DFT results

Compound  Space group  System  Method  Remark  Result  lab value
Mg2SnGeO6  R3  -  DFT (r2SCAN)  -  D_calc 5.333 g/cc; mean nearest-neighbor separation 1.950 Å; unit-cell edge length a 5.115 Å; lattice constant c 13.85 Å; mean separation ⟨d⟩ between germanium and its 6 closest neighbors 1.921 Å; mean separation ⟨d⟩ between tin and its 6 closest neighbors 2.068 Å  -
Ag₂ZnGeTe₄  I4̄2m  -  DFT (r2SCAN)  -  D_calc 5.858 g/cc; mean nearest-neighbor separation 2.674 Å; unit-cell edge length a 6.149 Å; mean separation ⟨d⟩ between silver and its 4 closest neighbors 2.760 Å  -
Cd₂Fe₃Si  R3̄m  +2.4% biaxial strain in the (0001) plane  HSE12s  -  DOS within ~0.2 eV of E_F 0.248 states/eV per atom; spin polarization near the Fermi level -3.45 %; highest spin magnetic moment among all atomic sites 3.197 μ_B; mean biaxial stress (tension positive) 4.396 GPa  -
AlBiTe2  C2/c  -  MACE-MPA-0 (machine-learned potential)  -  formation energy per atom -0.2 eV/atom  -
Ba2YTaO6  C2/m  -  hybrid DFT (HSE06)  -  calculated minimum direct energy gap 5.088 eV  Ba2YTaO6 (Fm-3m): band gap 4.6 eV (powder, diffuse reflectance)
Al₃P₂As  Pmn2₁  -  GFN1-xTB (tight binding)  -  Debye temperature from elastic wave velocities 420.6 K  -
Mg₄As₂O  I4/mmm  -  TPSS  -  calculated minimum direct energy gap 1.660 eV  -
NiAg₈  I4/mmm  -  hybrid DFT (HSE06)  -  mean atomic volume 17 Å³ per atom  -
Tl₄Au₄Se₂TeS  Imm2  -  vdW-DF3-opt1  -  formation energy per atom -0.2 eV/atom  -
Mg₄SO₃  Amm2  -  SCAN+rVV10  doubtful  direction-averaged hole mass m_h (harmonic mean) 0.775 m_0  -
AgAl₇  Cmmm  -  DFT-PBEsol  -  lowest Γ-point phonon frequency excluding acoustic modes (imaginary reported as negative) 81.44 cm-1  -
CaV2O6  C2/m  +1% uniaxial strain along [001]  DFT-PBEsol  without LO-TO splitting  highest optical phonon frequency at Γ 995 cm-1  unstrained CaV2O6 (C2/m): highest zone-centre phonon 958 cm⁻¹ (powder, Raman spectroscopy)
Ba₂AlBiO₆  Fm3̄m  -  hybrid DFT (HSE06)  -  calculated minimum direct energy gap 1.456 eV  -
Pb3CdSe3Te  R3m  -  DFT-PBEsol  -  lowest Γ-point phonon frequency excluding acoustic modes (imaginary reported as negative) 40.56 cm-1  -
LiAgAl₂Te₄  I4̄2m  -  DFT-PBEsol  -  mean atomic volume 29 Å³ per atom  -
LaTlOSe₂  Aem2  -  hybrid DFT (HSE06)  -  calculated energy gap 1.5 eV  -
C₃IN  P2₁/m  at 1.5 GPa  HSE06+D3  without LO-TO splitting  highest optical phonon frequency at Γ 2380 cm-1  -
Sc₄P₃Se  Pm3̄m  -  optB86b-vdW  -  DOS within ~0.2 eV of E_F 0.212 states/eV per atom  -
Ti₃N₄  R3̄m  -  DFT (LDA)  -  lowest Γ-point phonon frequency excluding acoustic modes (imaginary reported as negative) 48.92 cm-1  -
RbKNaP  P6₃mc  -  SOGGA11  doubtful: it relaxed to a cell whose proportions differ from the given one's by over 8%  formation energy per atom -0.1 eV/atom  -
Au₃GaSb₂  I4/mmm  -  DFT-PBEsol  -  DOS within ~0.2 eV of E_F 0.403 states/eV per atom  -
Pd₂CuSn₂  C2/m  -  DFT-PBEsol  -  DOS within ~0.4 eV of E_F 0.289 states/eV per atom; highest phonon frequency at q = 0 for the cell used in the calculation 189.2 cm-1  -
BaMgTe₂  Cmcm  -  PBEsol+D3  -  mean atomic volume 35 Å³ per atom  -
NaScS₂O₈  P3̄m1  -  DFT (LDA)  -  C33 57.11 GPa; C44 34.61 GPa; Poisson's ratio from the Hill-averaged bulk and shear moduli 0.253; longitudinal acoustic velocity (polycrystalline average) 5.843 km/s; S-wave velocity of the polycrystalline material 3.359 km/s; Debye temperature from elastic wave velocities 480.8 K  -
MgCdZn2S4  P-42m  -  DFT (LDA)  -  mean atomic volume 21 Å³ per atom  -
Ir₄N  Pm3̄m  -  vdW-DF-cx  -  mean atomic volume 13 Å³ per atom  -
cubic TiS2  Fd-3m  -  PET-MAD-S 1.6+D3(BJ) (machine-learned potential)  -  lowest Γ-point phonon frequency excluding acoustic modes (imaginary reported as negative) 104.3 cm-1  -
MgCd₂Zn₃Se₆  Cm  -  DD-RSH-CAM  -  calculated minimum direct energy gap 2.363 eV  -
RuAl2  Fddd  -3% biaxial strain in the (001) plane  PET-MAD-S 1.6 (machine-learned potential)  -  lowest Γ-point phonon frequency excluding acoustic modes (imaginary reported as negative) 138.6 cm-1  -
MgAuPtAl  F4̄3m  on the lattice of MgRhPtAl  hybrid DFT (HSE06)  -  calculated energy gap 0.0 eV  -
SrYPtGa  Amm2  -  DFT (LDA)  -  mean atomic volume 24 Å³ per atom  -
Zr₃CuAu₂Ga₃Sn₃  P1̄  -  DFT-PBEsol  without LO-TO splitting  highest optical phonon frequency at Γ 227 cm-1  -